r²SCAN+rVV10 gives MnBr$_2$ (space group #164) an atomic volume of 27 Å^3/atom.
r2SCAN meta-GGA gives DyCu2Ga2 (space group I4/mmm) an atomic volume of 17 Å^3/atom.
r²SCAN+rVV10 predicts that wurtzite SiC has an atomic volume of 10 Å^3/atom. Experimentally, it has a volume of 10.34 Å³/atom (diffraction).
r²SCAN+rVV10 gives ScTi$_2$Sn (space group #63) an atomic volume of 20 Å^3/atom.